Simulation summary

Within PBE0@PBE, a sheet of WSTe in R3m (2 layers) (remark: doubtful) is found to have an ionization potential of 3.77 eV.
Sn at the Ga position (6-fold site) in AlGaO3 in No. 8 (16.7% Sn doping) was studied in PBEsol, where its lattice constant a equals 12.24 Å, its lattice constant b equals 3.025 Å, its lattice constant c equals 5.785 Å, its mean distance from the doped site to its 6 nearest neighbours equals 2.152 Å and its change in volume per atom equals 4.029 %.
Within r2SCAN, the (100) surface of ZnMg4O5 in No. 12 (film 4.3 angstroms in thickness) is found to have an electron affinity of 3.67 eV.
Within PBE+U, F at the O position (site 2 of 6) in TiZrHf2O8 in No. 25 (1/16 substitution) is found to have a net spin moment of the cell of 1 μB and a largest spin moment on one atom of 0.641 μB.
Within PBE, the (100) surface of Fe2YSi2 in No. 139 (film 3.9 angstroms in thickness) (remark: doubtful) is found to have a work function of 4.32 eV.
Within PBEsol+D3(BJ), the (11-20) surface of Ga2CO in No. 156 (film 9.9 angstroms in thickness) is found to have a density of states within about 0.2 eV of the Fermi level of 0.075 states/eV per atom.
Within LDA, a neutral S-on-N antisite in Na4MnN2S in P4/mmm (32-atom cell, from the pure elements) (remark: doubtful: it includes the strain energy of another functional's geometry) is found to have a formation energy of -0.72 eV.
Within PBE0, a neutral Fe-on-Bi antisite defect (site 2 of 2) in FeBi2ScO6 in No. 146 (supercell size: 30 atoms) (remark: not the ground state) is found to have a calculated widest gap near the Fermi level of 3.509 eV, a calculated gap between filled and empty levels of 3.509 eV, a net spin moment of the cell of 20 μB and a largest spin moment on one atom of 4.209 μB.
Within PBE, AlSc3Y2N6 in No. 47 (remark: doubtful: the cell and its end members may not have kept one structure) is found to have an energy of mixing from YSc2N3 and YAl2N3 in the Pmmm structure of 39.36 meV/atom.
A (10-10)-oriented slab of Zn3Cd2MgO6 (~10 Å slab cut parallel to {11-20} of the hexagonal parent structure, with Hg occupying the outermost Cd sites) was studied in HSE06@PBE, where its calculated band gap equals 2.58 eV.
Within PBE, the (100) surface of CuYAs2 in No. 129 (film 5.8 angstroms in thickness) is found to have a work function of 4.21 eV.
The (11-20) surface of manganese monoantimonide in No. 194 (film 4.0 angstroms in thickness) was studied in r2SCAN, where its magnetic moment equals 1.69 μB/atom.
In experiments on ZnO (wurtzite, P63mc), the electron affinity is 4.35 eV. The (001) surface of rock-salt ZnO in Fm-3m (6.4 Å film) was studied in HSEsol, where its electron affinity equals 3.84 eV.
Within PBEsol, Nb at the Ti position (6-fold site) in hafnium titanate in No. 8 (25% Nb doping) is found to have a net spin moment of the cell of 1 μB and a largest spin moment on one atom of 0.328 μB.
Within PBEsol, VNiSi in F-43m is found to have a bulk modulus of 184 GPa.
ZrHfLi4O6 in No. 5 was studied in MACE-MPA-0 (machine-learned potential), where its shear modulus (Hill average) equals 65.26 GPa, its Young's modulus (Hill average) equals 162.0 GPa, its highest zone-centre vibration of the computed cell equals 696.1 cm⁻¹, its energy of mixing from Li2ZrO3 and Li2HfO3 in the C2/c structure equals 0.044 meV/atom, its Poisson's ratio (Hill average) equals 0.241 and its longitudinal speed of sound in a polycrystal equals 6.019 km/s.
A neutral missing P atom in Mn2SrP2 in No. 164 (30-atom supercell, elemental reference states) was studied in PET-OMat-S (machine-learned potential), where its formation energy equals 3.90 eV.
Within LDA, a freestanding sheet of WSSe in No. 164 (4-layer stack) is found to have an ionization potential of 4.67 eV.
Within rev-vdW-DF2, a freestanding sheet of arsenolamprite (arsenic) (3-layer stack) is found to have a cleavage energy of 0.54 J/m2.
Experimentally, PbSb2O6 (P-31m) has a volume of 14.49 Å³/atom (diffraction). Within LDA, PbSb2O6 in P-31m is found to have a volume of 14.3 Å³/atom.
In experiments on TaN (P-62m), a = 5.191, c = 2.906 Å (ε, hexagonal) and the density is 13800 kg/m³ (ε, hexagonal). Within PBE, epsilon-tantalum(III) nitride in No. 189 is found to have a lattice constant a of 5.231 Å, a lattice constant c of 2.924 Å, a density of 14.02 g/cm³, a mean distance to the nearest neighbour of 2.094 Å and a shortest distance between two atoms of 2.053 Å.
Within WC, the (111) surface of Ag3Ni in No. 221 (film 6.8 angstroms in thickness) (remark: doubtful) is found to have a density of states within about 0.2 eV of the Fermi level of 0.515 states/eV per atom.
Within PBE, In8CuCoPd2 in No. 89 is found to have a formation energy of -0.18 eV/atom.
Pb7S5Te2 in P-1 was studied in r2SCAN, where its calculated widest gap near the Fermi level equals 0.647 eV and its calculated gap between filled and empty levels equals 0.647 eV.